First-principles data

We ran HSEsol on LiCuCdSiSe4 in No. 82 and found that its calculated direct band gap is 2.16 eV, its calculated E_g^SOC is 2.08 eV, its crystal density is 4.86 g/cm³ and its formation energy ΔE_cp relative to the most competing phases is 7 meV atom⁻¹.
We ran HSE06 hybrid DFT on GdBiO3 in R-3 and found that its calculated bandgap is 3.89 eV. When GdBiO3 (fluorite-type cubic, Fm-3m) is measured, the band gap is 2.25 eV (powder, UV-Vis diffuse reflectance).